First-principles data

formula & space group & functional & B0 (AFQMC) [GPa] & V_AFQMC [Å³ per atom] & AFQMC volume correction [%] & experiment \\
\hline
Al2GeS & I-42d & AFQMC on the volume (with the RPA's size correction) & 71.6 & 21.83 & -0.3 & - \\
Al2(CN2)3 & R-3c & AFQMC on the volume (with the RPA's size correction) & 97.5 & 10.66 & 0.4 & - \\
Ca3PCl3 & Pm-3m & AFQMC on the volume (with the RPA's size correction) & 42.8 & 26.06 & 0.9 & volume = 26.22 Å³/atom (diffraction) \\
BaSiSe3 & C2/m & AFQMC on the volume (with the RPA's size correction) & 29.3 & 28.13 & -0.6 & - \\